Computed values

TASK predicts that Pb2CdBeP4 (No. 82) has a hole effective mass (harmonic mean over directions) of 0.110 mₑ.
HSE06 gives Zn4WTi (No. 216) an atomic volume of 14.2 Å^3/atom.
SCAN gives MgSiO3 (No. 155) an enthalpy of formation of -2.95 eV per atom. When MgSiO3 (α1) is measured, the formation enthalpy is -1548.9 kJ/mol (298 K).
HSE06 gives NbTaHfC3 (No. 44) an enthalpy of formation of -0.86 eV per atom.
PBEsol gives Ti6Ga2As (P-62m) an enthalpy of formation of -0.60 eV per atom.
PET-OMat-S (machine-learned potential) gives ordered Ti2Ge0.5Si0.5C (No. 187) a lowest zone-centre optic mode frequency (negative when imaginary) of 111.1 cm-1.
MACE-MPA-0 (machine-learned potential) predicts that Cu3SbTe4 (No. 12) has a Debye temperature from elastic constants of 147.6 K.
HSE06 predicts that Nb5Zn (P-62m) has a lowest zone-centre optic mode frequency (negative when imaginary) of -92.91 cm-1.
r2SCAN+rVV10 gives CdSn2O2Cl2 (No. 12) an average nearest-neighbor distance at the 2-coordinate Cd site of 2.253 angstrom.
r2SCAN gives 1:2 ordered perovskite Ta2CaBa3O9 (remark: without LO-TO splitting) an ω_max(Γ) of 827 cm-1.
PBEsol predicts that La3PAs2 (No. 71) (remark: without LO-TO splitting) has an ω_max(Γ) of 224 cm-1.
r2SCAN predicts that ZnPb3S3Se (No. 156) has an enthalpy of formation of -0.57 eV per atom.
PBEsol predicts that B1 InSe (+1% axial strain in the [001] direction) has an atomic volume of 24.5 Å^3/atom.
Stillinger-Weber (force field) gives HgZn2S3 (R3m) (remark: without LO-TO splitting) an ω_max(Γ) of 456 cm-1.
rigid-ion Morse (force field) predicts that NiAs-type BaO (No. 194) ((10-10) biaxial strain, ε = -2%) (remark: without LO-TO splitting) has an ω_max(Γ) of 481 cm-1. Measurements on unstrained BaO (Fm-3m) find a highest zone-centre phonon of 146 cm⁻¹ (infrared TO mode).
HSE06 gives NiCo7Ti4 (No. 10) (at 20 gigapascals) a calculated band gap Eg of 0.00 eV.
rev-vdW-DF2 gives PtTi2ScN (No. 140) (remark: doubtful: it includes the strain energy of another functional's geometry) an enthalpy of formation of -1.44 eV per atom.
GFN1-xTB (tight binding) predicts that ordered AlAs0.75Sb0.25 (No. 25) ((001) biaxial strain, ε = +0.5%) has a strain energy per atom of 0.254 meV per atom and an average in-plane stress (σxx + σyy)/2 (tensile > 0) of 0.350 GPa.
PBEsol+D3 gives ordered AlSe0.5S0.5 (No. 160) a hole effective mass (harmonic mean over directions) of 0.457 mₑ, a shear modulus (VRH average) of 21.31 GPa, a Young's modulus (Voigt–Reuss–Hill average) of 53.16 GPa, an elastic stiffness constant C11 of 104.4 GPa and an elastic stiffness constant C12 of 28.18 GPa.
rVV10 predicts that ordered Ge0.8Sn0.2Te (No. 71) (remark: doubtful: it includes the strain energy of another functional's geometry) has an enthalpy of formation of -0.12 eV per atom.
LC-ωPBE predicts that ordered Ge0.125Si0.875 (No. 8) ((001) biaxial strain, ε = -0.8%) has an atomic volume of 19.6 Å^3/atom.
r2SCAN gives ordered Cd0.5Hg0.25Zn0.25Te (No. 160) (remark: without LO-TO splitting) an ω_max(Γ) of 179 cm-1.
r2SCAN predicts that Bi2SiO5 (No. 36) (-2% axial strain in the [100] direction) has a static εr of 35.0. Experiment gives unstrained Bi2SiO5 (orthorhombic, Cmc21) a static permittivity of 30.
HISS gives NiNb (No. 129) (remark: without LO-TO splitting) an ω_max(Γ) of 271 cm-1.